DFT results

vanadium(III) oxide chloride (VOCl) (Pmmn, #59) by PBE+D3(BJ) => lattice constant a 3.323 Å, lattice constant b 3.756 Å, lattice constant c 7.750 Å, density 3.516 g/cm³, mean distance to the nearest neighbour 2.081 Å, mean spacing of the layers 7.750 Å [observed: a = 3.295 Å (powder X-ray Rietveld refinement, on the paper's own axes), density = 3.44 g/cm³ (FeOCl type, 298 K, pycnometer)]
Ti5VO10 (Amm2, #38) by DFT-PBEsol => lattice constant a 9.834 Å, lattice constant b 3.783 Å, lattice constant c 9.707 Å
hafnium oxysulfide (HfOS) (P213, #198) by DFT-PBEsol => lattice constant a 5.648 Å [observed: a = 5.682 Å (single crystal, X-ray diffraction)]
W2MoSi6 (Immm, #71) by DFT-PBE => lattice constant a 3.226 Å, lattice constant b 7.869 Å, lattice constant c 9.679 Å
Sn3S2Se4 (Cm, #8) by PBE+D3(BJ) => lattice constant a 19.64 Å, lattice constant b 3.785 Å, lattice constant c 5.950 Å, density 5.526 g/cm³, mean distance to the nearest neighbour 2.655 Å, β of the conventional cell 90.02 °
rutile titania (P42/mnm, #136), titanium-site vanadium, substitution level 1/8 by DFT-PBEsol => lattice constant a 4.596 Å, lattice constant c 2.933 Å, mean distance from the doped site to its 6 nearest neighbours 1.941 Å, change in volume per atom -0.240 %
Ba2SbVO6 (Fm-3m) by DFT-PBEsol => lattice constant a 8.085 Å, density 6.829 g/cm³, mean distance to the nearest neighbour 2.184 Å, mean distance from Ba to its 12 nearest neighbours 2.858 Å
Sr2CaO3 (P-3m1), N substituting for O (next to 3 Ca and 3 Sr), under -2.4% of biaxial strain in the (0001) plane ({111} on the underlying cubic axes), 1 in 12 by DFT-PBE => lattice constant a 3.508 Å, lattice constant c 9.008 Å, mean distance from the doped site to its 6 nearest neighbours 2.535 Å, change in volume per atom 0.729 %
MgCuO3 (R-3, #148) by DFT (r2SCAN) => lattice constant a 4.985 Å, lattice constant c 13.54 Å, density 4.645 g/cm³, mean distance to the nearest neighbour 1.934 Å, shortest distance between two atoms 1.913 Å
tantalum metal (Ta) (Im-3m, #229), substitutional manganese, 12.5% Mn substitution by DFT-PBE => lattice constant a 3.260 Å, mean distance from the doped site to its 8 nearest neighbours 2.823 Å, change in volume per atom -4.952 %
tantalum(V) oxide (Ta2O5) (Cmmm, #65), oxygen-site nitrogen (site 1 of 3), substitution level 1/20 by DFT (LDA) => lattice constant a 3.818 Å, lattice constant b 12.95 Å, lattice constant c 3.841 Å, mean distance from the doped site to its 2 nearest neighbours 1.980 Å, change in volume per atom -0.397 %
InGaNAs (P3m1, #156) by DFT-PBEsol => lattice constant a 3.746 Å, lattice constant c 6.188 Å, density 6.039 g/cm³, mean distance to the nearest neighbour 2.131 Å, shortest distance between two atoms 1.948 Å
Na2LiSbO4 (P-6m2, #187), lithium-site zinc, (0001) biaxial strain ε_∥ = -1% (ordered-cell indexing), 1 of 4 sublattice sites by DFT-PBEsol => lattice constant a 3.566 Å, lattice constant c 9.515 Å, mean distance from the doped site to its 3 nearest neighbours 1.970 Å, change in volume per atom 2.148 %
famatinite Cu3SbS4 (I-42m, #121), copper-site palladium (site 1 of 2), substitution level 1/12 by DFT (r2SCAN) => lattice constant a 5.368 Å, lattice constant c 10.85 Å, mean distance from the doped site to its 4 nearest neighbours 2.363 Å, change in volume per atom 0.919 %
GeSi5N8 (I-4, #82), silicon-site bismuth (site 2 of 2), substitution level 1/20 by DFT (r2SCAN) => lattice constant a 6.538 Å, lattice constant c 6.630 Å, mean distance from the doped site to its 4 nearest neighbours 2.164 Å, change in volume per atom 3.023 %
Ba3N (P63/mcm, #193), barium-site calcium, 5.56% Ca substitution by DFT-PBE => lattice constant a 7.639 Å, lattice constant c 7.009 Å, mean distance from the doped site to its 2 nearest neighbours 2.416 Å, change in volume per atom -1.926 %
NaZrAl4 (Pm, #6) by DFT-PBEsol => lattice constant a 5.103 Å, lattice constant b 2.973 Å, lattice constant c 7.704 Å
beta-SrSi2 (I41/amd) by DFT (r2SCAN) => lattice constant a 4.447 Å, lattice constant c 13.82 Å, density 3.495 g/cm³, mean distance to the nearest neighbour 2.610 Å, shortest distance between two atoms 2.318 Å [observed: a = 4.438, c = 13.83 Å (α-ThSi2 type), density = 3.51 g/cm³ (α-ThSi2 type, high-pressure high-temperature synthesised form, X-ray diffraction)]
ZrTiN2 (Pm, #6), titanium-site molybdenum (site 1 of 3), substitution level 1/6 by DFT-PBE => lattice constant a 4.457 Å, lattice constant b 4.455 Å, lattice constant c 7.046 Å, mean distance from the doped site to its 6 nearest neighbours 2.268 Å, change in volume per atom 0.267 %
rocksalt lanthanum arsenide (Fm-3m, #225), lanthanum-site calcium, 3.7% Ca substitution by DFT-PBE => lattice constant a 6.192 Å, mean distance from the doped site to its 6 nearest neighbours 3.115 Å, change in volume per atom -0.131 %
TiNb2Al9 (C2/m, #12) by DFT (LDA) => lattice constant a 13.70 Å, lattice constant b 5.363 Å, lattice constant c 5.033 Å
Ge3Si5 (R3m) by DFT-PBEsol => lattice constant a 3.903 Å, lattice constant c 38.16 Å
lanthanum aluminum germanide (LaAlGe), (110)-oriented slab, ~8 Å thick by DFT-PBEsol => lattice constant a 6.099 Å, lattice constant b 14.78 Å, mean distance to the nearest neighbour 2.688 Å, height between the outermost atoms 5.990 Å
Mo2SSe3 (P3m1, #156) by PBE+D3(BJ) => lattice constant a 3.246 Å, lattice constant c 12.57 Å